Calculated properties

PBE0@PBE gives chalcopyrite BeN2Si (ε_[001] = +2.4%, uniaxial) a calculated VBM–CBM gap of 5.48 eV.

PBE0@PBE predicts that gamma-CsI3Pb has a calculated VBM–CBM gap of 3.93 eV.

PBEsol gives orthorhombic Li2NbO7SrTa (space group Cmmm) a calculated VBM–CBM gap of 1.80 eV.

rSCAN predicts that rhombohedral N7Sc6Y (space group R-3m) (biaxially strained by -1.5% in the (0001) plane, cell otherwise fixed) has a calculated VBM–CBM gap of 0.20 eV.

r2SCAN gives orthorhombic Cd3SSe2 (space group Immm) (remark: doubtful: the gap is so narrow that the bands may be crossed or inverted) a calculated VBM–CBM gap of 0.06 eV.

In experiments on GeS0.25Se0.75 (alloy, Pnma), the band gap is 1.27 eV (nanostructure, diffuse reflectance). GW (G0W0 from PBEsol) gives monoclinic Ge4SSe3 (space group Pm) a calculated VBM–CBM gap of 1.03 eV.

PBE+D3(BJ) predicts that trigonal In4SSe3 (space group P3m1) has a calculated VBM–CBM gap of 0.47 eV.

PBEsol gives trigonal CdTe4Zn3 (space group P3m1) ((0001)-plane biaxial strain: +1.2%) a calculated VBM–CBM gap of 0.88 eV.

LDA gives FeB-type HfSi (space group Pnma) (+4.5% shear strain between [010] and [100]) a calculated VBM–CBM gap of 0.00 eV.

RPBE gives YAl2GaN4 (space group Cmmm) (+3% biaxial strain in the (010) plane) a calculated VBM–CBM gap of 1.62 eV.

LDA predicts that rhombohedral AsBiK4Zn (space group R3m) has a calculated VBM–CBM gap of 0.57 eV.

SCAN gives trigonal AlAs2Ga3P2 (space group P3m1) a calculated VBM–CBM gap of 1.38 eV.

PBE gives a sheet of LiNiI4 a calculated VBM–CBM gap of 0.00 eV.

LAK predicts that eta-N3Ta2 (space group Pnma) has a calculated VBM–CBM gap of 0.00 eV.

PBE predicts that monoclinic AsClCuGa (space group Cc) has a calculated VBM–CBM gap of 0.30 eV.

PBE gives monoclinic Al3BN6Y2 (space group Cm) a calculated VBM–CBM gap of 2.17 eV.